First-principles data

With DFT (r2SCAN), we obtain for Be2MoSi2N5 (P3m1) a volume of 9.4 Å³ per atom.
In experiments on CeReB4 (Pbam), the volume is 10.56 Å³/atom (diffraction). With DFT (r2SCAN), we obtain for CeReB4 (Pbam, No. 55) a volume of 10.7 Å³ per atom.
Calculations on MnFeSiN3 (Cc, No. 9) with DFT (r2SCAN) yield a volume of 10.7 Å³ per atom.
Calculations on BaMg4SnSb2 (P4/mmm, No. 123) with HSEsol yield a volume of 28.4 Å³ per atom.
When SrZnPF (P4/nmm) is measured, the volume is 18.31 Å³/atom (diffraction). With r2SCAN+rVV10, we obtain for SrZnPF (P4/nmm, No. 129) a volume of 17.9 Å³ per atom.
Calculations on Li2Ge2O5 (Ccc2) with DFT (r2SCAN) yield a volume of 12.5 Å³ per atom.
With r2SCAN+rVV10, we obtain for AgAuS (C2/c) a volume of 20.3 Å³ per atom.
With DFT (PBE), we obtain for CuFeCl4 (P-42c) a volume of 27.2 Å³ per atom.
When CsAuO (I4/mmm) is measured, the volume is 26.54 Å³/atom (diffraction). With r2SCAN+rVV10, we obtain for CsAuO (Cmcm, No. 63) a volume of 29.2 Å³ per atom.
Calculations on U7N6Te4 (I4/mmm, No. 139) with DFT (PBE) yield a volume of 20.0 Å³ per atom.
Calculations on SrH (P-3m1) with HSEsol yield a volume of 25.3 Å³ per atom.
Calculations on Si(TeO3)2 (P2_1, No. 4) with r2SCAN+rVV10 yield a volume of 12.7 Å³ per atom.
Measurements on CoSiO3 (Pbca) find a volume of 10.62 Å³/atom (diffraction). Calculations on CoSiO3 (R-3, No. 148) with r2SCAN+U yield a volume of 9.0 Å³ per atom.
Calculations on Sc2InCl5F2 (C2/m) with r2SCAN+rVV10 yield a volume of 24.4 Å³ per atom.
Calculations on Na2MgCl4 (Pbam, No. 55) with DFT (PBE) yield a volume of 23.1 Å³ per atom.
As measured, CsBeF3 (Pnma) has a volume of 18.54 Å³/atom (diffraction). With DFT (PBE), we obtain for CsBeF3 (Pnma) a volume of 19.6 Å³ per atom.
Calculations on Li2ZnTiO4 (C222_1, No. 20) with DFT (r2SCAN) yield a volume of 11.6 Å³ per atom.
In the lab, Sr2P2Se6 (P21/c) shows a volume of 26.68 Å³/atom (diffraction). Calculations on Sr2P2Se6 (P2_1/c, No. 14) with HSEsol yield a volume of 26.2 Å³ per atom.
Calculations on Ti5Be2B4 (Cmmm, No. 65) with DFT (r2SCAN) yield a volume of 10.8 Å³ per atom.
Calculations on BiCdSbO6 (P312, No. 149) with r2SCAN+rVV10 yield a volume of 13.3 Å³ per atom.
With DFT (r2SCAN), we obtain for CeMgRe2B8 (Amm2) a volume of 10.2 Å³ per atom.
With DFT (r2SCAN), we obtain for B3O4F (Pca2_1, No. 29) a volume of 8.3 Å³ per atom.
With DFT (r2SCAN), we obtain for LiTaWO6 (R3, No. 146) a volume of 12.6 Å³ per atom.
With r2SCAN+rVV10, we obtain for Ba2SnCl6 (P31m, No. 157) a volume of 27.5 Å³ per atom.
Calculations on Na3Co2SiO6 (C2/m) with DFT (r2SCAN) yield a volume of 9.3 Å³ per atom.
With DFT (r2SCAN), we obtain for ThCoC (P4_2/mmc, No. 131) a volume of 16.6 Å³ per atom.
Calculations on Cr2VF6 (P2_1/c, No. 14) with DFT (r2SCAN) yield a volume of 12.6 Å³ per atom.
In the lab, PbO (P4/nmm) shows a volume of 19.65 Å³/atom (30 K, diffraction). Calculations on PbO (Cmcm, No. 63) with DFT (PBE) yield a volume of 21.6 Å³ per atom.
With DFT (r2SCAN), we obtain for ThPaN2 (R-3m, No. 166) a volume of 16.1 Å³ per atom.
Calculations on V2CoB6 (R-3m, No. 166) (non-spin-polarized) with DFT (PBE) yield a volume of 7.8 Å³ per atom.
Calculations on Na2Fe3O6 (C2/m, No. 12) with r2SCAN+U+rVV10 yield a volume of 11.3 Å³ per atom.
Calculations on ZrTiGa2 (P4/mmm, No. 123) with DFT (r2SCAN) yield a volume of 17.1 Å³ per atom.